First-principles data

| Formula | Space group | Case | Method | Volume [Å³/atom] | experimental value |
|---|---|---|---|---|---|
| Sr6SbP5 | P31m | - | r2SCAN | 30.2 | - |
| B2 CoGa | Pm-3m | - | r2SCAN | 11.5 | volume = 11.98 Å³/atom (diffraction) |
| Bi2O2Se | I4/mmm | +0.75% [100] uniaxial strain | r2SCAN | 18.7 | unstrained Bi2O2Se (I4/mmm): volume = 18.49 Å³/atom (diffraction) |
| Mo3Sb7 | Im-3m | -2% [001] uniaxial strain | PET-OMat-S (machine-learned potential) | 22.4 | - |
| Sr2FePtO6 | R-3 | - | SevenNet-0 (machine-learned potential) | 12.6 | - |
| MnFe14Si | Cmmm | +2.25% [100] uniaxial strain | PET-OMat-S (machine-learned potential) | 11.4 | - |
| CoPtNiSi3 | Pmm2 | -0.5% biaxial strain in the (100) plane | PBEsol | 13.4 | - |
| MnAgGa2Te4 | I-42m | - | PBEsol | 29.9 | - |